Calculated properties

SevenNet-0 (machine-learned potential) gives LaNbO₆Sr₂ [C2/m, no. 12] a lowest optical phonon at the zone centre (negative if imaginary) of 42.62 cm⁻¹.

CHGNet 0.3.0+D3(BJ) (machine-learned potential) gives orthorhombic CuGeO₃ (-0.5% axial strain in the [010] direction) (remark: not the ground state) a volume of 12 Å³ per atom. Experimentally, unstrained CuGeO3 (Pmma) has a volume of 11.95 Å³/atom (diffraction).

PET-OMAD-S (machine-learned potential) gives ordered In₀.₅Ga₀.₅Sb [P3m1, no. 156] a bulk modulus of 44 GPa.

SevenNet-0 (machine-learned potential) predicts that AlZr₄ [I4/m, no. 87] has a shear modulus (Hill average) of 10.81 GPa, a Young's modulus (Hill average) of 31.27 GPa, an elastic constant C11 of 119.4 GPa, an elastic constant C12 of 91.92 GPa, an elastic constant C13 of 93.39 GPa and an elastic constant C33 of 97.54 GPa.